K3BiO3 in P213, ε_biax = -2.25% in the (111) plane by GGA-PBE -> calculated band gap 3.31 eV
CoO in P42/mmc by revPBE -> net magnetic moment 0.27 μB per atom
Sr2ZrSnO6 in P4/mmm, pressure: 3 GPa by GGA-PBE -> calculated smallest direct gap 2.925 eV
NbVSe5 in Pmn21 by PET-OMAD-S (machine-learned potential) (remark: doubtful: it relaxed to a cell whose proportions differ from the given one's by over 8%) -> lowest optical phonon at the zone centre (negative if imaginary) 22.39 cm⁻¹
hcp La in P63/mmc, ε_biax = -0.8% in the (0001) plane by r²SCAN -> density of states within about 0.2 eV of the Fermi level 1.866 states/eV per atom, mean Fermi velocity 3.601 10⁵ m/s, energy relative to the unstrained cell 0.821 meV/atom, mean in-plane stress, positive in tension -0.404 GPa
La2NiTiO6 in P4/mmm by LDA (remark: doubtful) -> largest spin moment on one atom 0.411 μB [measured: La2NiTiO6 (P21/c): ordered moment 2.05 μB (for Ni, 1.5 K, neutron powder diffraction)]
trigonal Te in P3121, +2% equibiaxial strain in (0001), other strain components zero by PBE+D3(BJ) (remark: doubtful) -> mean distance to the nearest neighbour 2.927 Å, shortest distance from Te to its first shell of neighbours 2.927 Å, longest distance from Te to its first shell of neighbours 2.927 Å
ordered Cd0.5Zn0.5S in P-4m2 by GGA-PBE (remark: without LO-TO splitting) -> highest zone-center phonon frequency 292 cm⁻¹